DFT results

| Crystal | Symmetry | System | Functional | Remark | Result | measured |
|---|---|---|---|---|---|---|
| monoclinic Mg3Y2CuAu | C2, monoclinic | Amm2 site ordering | PBEsol | - | lattice constant a 4.422 Å; lattice constant b 20.47 Å; lattice constant c 3.503 Å; density 5.354 g/cm³; mean distance to the nearest neighbour 2.857 Å | - |
| monoclinic LaYTa2O8 | C2, monoclinic | ε_biax = -1% in the (001) plane | PBEsol | - | volume 12.7 Å³/atom | - |
| monoclinic GeF4 | C2/c, monoclinic | - | HSE06+D3 | - | lattice constant a 9.183 Å; lattice constant b 4.477 Å; lattice constant c 8.563 Å; density 3.149 g/cm³; mean distance to the nearest neighbour 1.690 Å; β of the conventional cell 117.1 ° | GeF4 (I-43m): density 3.148 g/cm³ (solid) |
| trigonal Na2ZrF6 | P-31m, trigonal | - | PBEsol | without LO-TO splitting | highest zone-center phonon 571 cm-1 | - |
| cubic MgNbFeAl | F-43m, cubic | - | PBEsol | - | electron effective mass 0.33 m_e | - |
| tetragonal LaAuCuGa2 | P4/nmm, tetragonal | ε_biax = +0.5% in the (001) plane | PBEsol | doubtful | energy relative to the unstrained cell 0.432 meV/atom | - |
| monoclinic BaCuBiS3 | P21/m, monoclinic | +1.5% uniaxial deformation along [010], cell otherwise fixed | r²SCAN | - | mean distance to the nearest neighbour 2.651 Å; shortest distance from S to its first shell of neighbours 2.355 Å; longest distance from S to its first shell of neighbours 3.228 Å | - |
| tetragonal Rh3Ni3Ru2Al8 | P4/mmm, tetragonal | ε_biax = +1% in the (001) plane | v2-sregTM | - | calculated band gap 0.00 eV | - |
| rhombohedral CaS2C2O6F6 | R-3, rhombohedral | ε_biax = -1.2% in the (0001) plane | evGW@r²SCAN | - | calculated band gap 11.26 eV | - |
| 6H-Ba3SrTa2O9 | - | at 3 GPa | HSE06 | - | calculated smallest direct gap 5.824 eV | - |
| orthorhombic Y4GeBiSe2 | Imma, orthorhombic | Imma-type order, 62% pairs of dissimilar atoms | GAM | doubtful: it includes the strain energy of another functional's geometry | energy relative to the P2/m order 17.03 meV/atom | - |
| orthorhombic CSe2 | Pbcn, orthorhombic | - | LDA | doubtful | hole mass (harmonic mean over directions) 1.030 m_e | - |
| GeSe2 | I-42d | +2.4% biaxial strain in the (001) plane, other dimensions held | GW (G0W0 from HSE06) | - | calculated smallest direct gap 3.443 eV | unstrained GeSe2 (P21/c): band gap 2.74 eV (at an unstated temperature) |
| tetragonal Ba3CaS4 | P4/mmm, tetragonal | - | PET-OMat-S (machine-learned potential) | - | lowest optical phonon at the zone centre (negative if imaginary) -32.61 cm⁻¹ | - |
| trigonal RuCu2 | P-3m1, trigonal | constrained to the NiCu2 lattice | LAK | - | density of states within about 0.2 eV of the Fermi level 0.712 states/eV per atom; mean Fermi velocity 4.895 10⁵ m/s | - |
| orthorhombic TiHf2VO8 | C222, orthorhombic | ε_biax = +1% in the (100) plane | HSE12 | - | magnetic moment 0.08 μB/atom | - |
| tetragonal Mg2CuGaSe4 | I-4, tetragonal | at 6 GPa | r²SCAN | - | electron effective mass 0.19 m_e | - |
| Cd2HfTiO6 | R3 | +3% uniaxial strain along [0001], other dimensions held | DSH | - | calculated smallest direct gap 5.247 eV | - |
| tetragonal IrCo5Ni | I4mm, tetragonal | - | HSE06 | - | density of states within about 0.4 eV of the Fermi level 0.471 states/eV per atom; spin polarisation near the Fermi level -46.73 %; largest spin moment on one atom 2.103 μB | - |
| Ga7PAs6 | R3m | - | PBEsol | - | calculated band gap 0.56 eV | - |
| K2NiF4-type Ca2SiO4 | I4/mmm | at 4 GPa | GLLB-SC | - | hole mass (harmonic mean over directions) 1.283 m_e | - |
| tetragonal ScFe2Ga4 | I4/mmm, tetragonal | - | MACE-MPA-0 (machine-learned potential) | - | volume 14.7 Å³/atom | - |
| orthorhombic MnFe3Al2 | Cmmm, orthorhombic | - | PBEsol | - | lattice constant a 4.006 Å; lattice constant b 11.96 Å; lattice constant c 2.799 Å; density 6.845 g/cm³; mean distance to the nearest neighbour 2.407 Å; shortest distance from Mn to its first shell of neighbours 2.379 Å | - |
| trigonal Zr4S2Se5Te | P3m1, trigonal | ε_biax = +1.5% in the (0001) plane | r²SCAN+D3(BJ) | - | energy relative to the unstrained cell 4.688 meV/atom; mean in-plane stress, positive in tension 1.969 GPa | - |
| trigonal ScInAl2O6 | P-3m1, trigonal | - | PBEsol | - | elastic Debye temperature 677.2 K | - |
| tetragonal CuPbSeF | P4/nmm, tetragonal | - | optB88-vdW | - | calculated band gap 1.00 eV | - |
| orthorhombic V2WSi6 | C222, orthorhombic | uniaxial strain ∥ [001]: -1% | PBEsol | - | volume 12.7 Å³/atom | - |
| C16H28CuN2O2 | C2/c | -2.25% biaxial strain in the (100) plane, other dimensions held | rVV10 | - | largest spin moment on one atom 0.540 μB; energy relative to the unstrained cell 0.522 meV/atom; mean in-plane stress, positive in tension -0.644 GPa | - |
| tetragonal W4Mo3 | I4/mmm, tetragonal | - | PBEsol | without LO-TO splitting | highest zone-center phonon 244 cm-1 | - |
| tetragonal Cr5Se4 | I4/m, tetragonal | - | PBEsol+DMFT | - | largest lasting moment of a d shell in the paramagnet 0.486 μB; largest instantaneous moment of a d shell 1.957 μB | - |
| ZrCo7 | P-6m2 | on the lattice of TiCo7 | PBEsol | - | density of states within about 0.2 eV of the Fermi level 1.181 states/eV per atom; spin polarisation near the Fermi level -38.98 %; shear modulus (Hill average) 93.60 GPa; Young's modulus (Hill average) 251.8 GPa; elastic constant C11 390.7 GPa; elastic constant C12 246.3 GPa | - |
| TaSSe | - | two-dimensional crystal, uniaxial strain of +2% parallel to the shortest primitive vector | PBEsol | without LO-TO splitting | highest zone-center phonon 360 cm-1 | - |